Calculated properties

## Zr4CoAg in P4/mcc
r²SCAN results
computed band gap: 0.00 eV

## SrIn4 in I4/mmm, no. 139
r2SCAN+rVV10 results
computed band gap: 0.00 eV

## Ti2Sn3O10 in Cmm2
HSE results
computed band gap: 3.61 eV

## SrCaGe in Pnma, no. 62
HSE results
computed band gap: 0.85 eV

## La2Ni2In in P4/mbm
r²SCAN results
computed band gap: 0.00 eV
expt.: band gap = 0 eV (a metal, no gap)

## Zn35MnO36 in P3m1, no. 156
HSE results
computed band gap: 1.85 eV

## K2S2O6 in P321, no. 150
DD-RSH-CAM results
computed band gap: 10.30 eV

## 2H-SiC in P63mc
DD-RSH-CAM results
computed band gap: 3.44 eV
expt.: band gap = 3.2 eV (2H)

## Li6ZnO4 in P42/nmc
DD-RSH-CAM with spin-orbit coupling results
computed band gap: 7.78 eV

## Tl6SnBr8 in R-3, no. 148
HSE results
computed band gap: 3.24 eV

## Fe3Pt7 in C2/m, no. 12
r²SCAN results
computed band gap: 0.00 eV

## Au3Tl3P2 in R-3m, no. 166
r2SCAN+rVV10 results
computed band gap: 0.00 eV